Simulation summary

LaCuO3 in R-3c, -1% biaxial strain in the (10-10) plane by PBEsol (remark: without LO-TO splitting) => highest zone-center phonon 604 cm⁻¹
GaSb, biaxial ε∥ = -3%, (110) plane by HSE06 => volume 27.7 Å³ per atom
In3BAsSb3 in Pm by MACE-MPA-0 (machine-learned potential) => formation energy 0.13 eV per atom
F5InK2 in #123 by PBEsol => formation energy -2.64 eV per atom
In4NPSb2 in #38 by PET-MAD-S 1.6 (machine-learned potential) => formation energy -0.02 eV per atom
scheelite-type AsO4Y in #88 by LDA => formation energy -2.73 eV per atom
NbV2 in #227 by PBEsol+SOC => calculated band gap 0.00 eV
BaClSbSr in #160 by HSE06 => calculated band gap 1.65 eV
AlInTe2 in #166 by HSE06 => calculated band gap 0.00 eV
HfCr2SiC4 in P3m1 by PBEsol => formation energy 0.21 eV per atom
rock-salt OZr in #225 by LDA => volume 11.4 Å³ per atom; vs observed: volume = 12.33 Å³/atom (diffraction)
CuTa in #59 by SCAN+rVV10 => density of states within about 0.2 eV of the Fermi level 0.431 states/eV per atom, mean Fermi velocity 4.676 10⁵ m/s